With SevenNet-0 (machine-learned potential), we obtain for trigonal intermetallic Pd9Al2Cd in P-3m1, no. 164 an E_form of -0.50 eV per atom.

With MACE-MPA-0+D3(BJ) (machine-learned potential), we obtain for monoclinic cesium cadmium zinc oxide (Cs2CdZn2O4) in C2/m, no. 12 an E_form of -1.41 eV per atom.

Calculations on tetragonal barium bismuth oxide (Ba5Bi2O2) in P4/mmm, no. 123 with HISS+SOC yield a Hill shear modulus of 16.94 GPa, a Young's modulus E in the Hill approximation of 44.51 GPa, an elastic stiffness constant C11 of 56.38 GPa, an elastic stiffness constant C12 of 45.72 GPa, an elastic stiffness constant C13 of 20.81 GPa and an elastic stiffness constant C33 of 71.13 GPa.

With HSE12s+SOC, we obtain for orthorhombic tungsten molybdenum carbide (W3MoC4) in Amm2, no. 38 a calculated band gap Eg of 0.00 eV.

Calculations on orthorhombic Cu2CdSnSe2Te2 in Fmm2, no. 42 with DFT-r2SCAN yield an E_form of -0.34 eV per atom.

Calculations on Cd2Ga2O5 in R3m with DFT-HSE06 yield a calculated minimum direct energy gap of 1.413 eV and an orientationally averaged effective hole mass (harmonic average) of 1.850 m₀.

Calculations on orthorhombic Rb2Li2MgZnSe4 in C222, no. 21 with DFT-PBEsol yield a mean atomic volume of 24.6 Å^3/atom.

Calculations on orthorhombic VZr2CN2 in Imm2, no. 44 with TM yield a mean density of states in a window of roughly ±0.2 eV centred on EF of 0.509 states/eV per atom.

With PBEsol+DMFT, we obtain for rhombohedral intermetallic Y2VPt3 in R-3m, no. 166 a largest lasting magnetic moment of any d shell in the paramagnetic regime of 1.576 μB, an instantaneous d-shell moment (maximum over sites) of 2.372 μB and a m*/m_band of 1.870.

Calculations on rhombohedral perovskite LaGaO3 with DFT-PBEsol yield an E_form of -2.81 eV per atom.

Calculations on rhombohedral beryllium zinc selenide (Be4ZnSe5) in R3m, no. 160 with PBEsol+U yield a calculated minimum direct energy gap of 2.929 eV.

With DFT-HSE06, we obtain for monoclinic CuAgCdSiS2Te2 in C2, no. 5 a calculated minimum direct energy gap of 1.253 eV.

Calculations on rhombohedral Rb3TeO3F3 in R3, no. 146 with HSE06+BSE yield an exciton binding energy (lowest direct state) of 2.763 eV and a photon energy of the first optically allowed exciton resonance of 2.866 eV.

When unstrained GaN (hexagonal, P63mc) is measured, the density is 6.1 g/cm³ (293 K). When unstrained GaN (wurtzite, P63mc) is measured, a = 3.189, c = 5.186 Å (quoted experimental value). With DFT-r2SCAN, we obtain for gallium nitride (GaN) (under biaxial strain of +1% in the (11-20) plane) a unit cell dimension a of 3.202 Å, a lattice constant c of 5.235 Å, a crystallographic density Dx of 6.029 g/cc, a mean nearest-neighbor separation of 1.951 Å, a minimum first-shell coordination distance d_min of Ga of 1.951 Å and a maximum first-shell bond length around gallium of 1.967 Å.

Calculations on cubic intermetallic ScIrCoIn in F-43m, no. 216 with DFT-HSE06 yield a frequency of the lowest Γ-point optical mode (negative values denote imaginary frequencies) of 169.1 cm^-1.

With DFT-r2SCAN, we obtain for MnNiIrSn in Pmmm a magnetization M of 1.13 μB/atom.